Calculated properties

BiGa(PO₄)₂ [C2, no. 5] / DFT-r2SCAN / volume per atom 15.1 Å3/atom
Tl2Cu2TiTe4 [C222] / r2SCAN+rVV10 / volume per atom 28.1 Å3/atom
BaAgAsSe₆ [R3, no. 146] / r2SCAN+rVV10 / volume per atom 31.3 Å3/atom
HOF [P2₁2₁2₁, no. 19] / r2SCAN+rVV10 / volume per atom 9.0 Å3/atom
TlVO3 [R-3] / r2SCAN+rVV10 / volume per atom 15.6 Å3/atom
t-lanthanum orthovanadate / DFT-r2SCAN / volume per atom 15.2 Å3/atom; vs lab value: LaVO4 (P21/c): volume 13.91 Å³/atom (diffraction)
GaSi₂P [R3m, no. 160] / DFT-r2SCAN / volume per atom 20.2 Å3/atom
CoTaTe₂ [P3m1, no. 156] / r2SCAN+rVV10 / volume per atom 23.7 Å3/atom; vs lab value: CoTaTe2 (P21/c): volume 22.21 Å³/atom (298 K, diffraction)
Na₈Ni₃Ga₄ [P-3m1, no. 164] / r2SCAN+rVV10 / volume per atom 27.6 Å3/atom
scandium(II) oxide [Pm-3m, no. 221] / DFT-r2SCAN / volume per atom 13.3 Å3/atom
K₂CaSiTe₄ [I-42m, no. 121] / r2SCAN+rVV10 / volume per atom 33.8 Å3/atom
CsSnS3 [P-1] / r2SCAN+rVV10 / volume per atom 30.2 Å3/atom
CaPb2Cl6 [P-62m] / r2SCAN+rVV10 / volume per atom 23.8 Å3/atom
Sc₂PCl₂ [P-3m1, no. 164] / r2SCAN+rVV10 / volume per atom 21.2 Å3/atom
Cu2MgThSe4 [P-3m1] / DFT-r2SCAN / volume per atom 23.3 Å3/atom
KTiO₂F [Cmcm, no. 63] / r2SCAN+rVV10 / volume per atom 13.2 Å3/atom